Calculated properties

- CdZn2O3 (space group P3m1): GGA-PBE shear modulus (Hill average) 29.39 GPa, Young's modulus (Hill average) 81.00 GPa, elastic constant C11 155.9 GPa, elastic constant C12 83.12 GPa, elastic constant C13 80.95 GPa, elastic constant C33 202.6 GPa
- In2Ga3AlAs6 (space group P3m1): GGA-PBEsol (remark: doubtful: the gap is so narrow that the bands may be crossed or inverted) calculated band gap 0.03 eV
- CuBiSCl2 (space group Cmcm): optB88-vdW volume 22.5 Å³/atom; vs experiment: volume 21.81 Å³/atom (diffraction)
- MgZnO2 (space group Pm), -1% biaxial strain in the (010) plane: GGA-PBE lattice constant a 5.636 Å, lattice constant b 3.335 Å, lattice constant c 10.35 Å, density 4.154 g/cm³, mean distance to the nearest neighbour 1.986 Å, shortest distance from Zn to its first shell of neighbours 1.993 Å
- γ-triphosphorus pentanitride, -1.2% biaxial strain in the (001) plane: revTPSS mean electron mass 0.86 m_e
- ScGe2SbTe5 (space group P3m1), +1% uniaxial strain along [11-20], other dimensions held: LDA hole mass (harmonic mean over directions) 0.128 m_e
- HfZrTa2O8 (space group Pm): GGA-PBEsol energy of formation -3.05 eV/atom
- CdHgV2O7 (space group C2): LDA density 5.858 g/cm³, mean distance from the Hg site to its 6 nearest neighbours 2.331 Å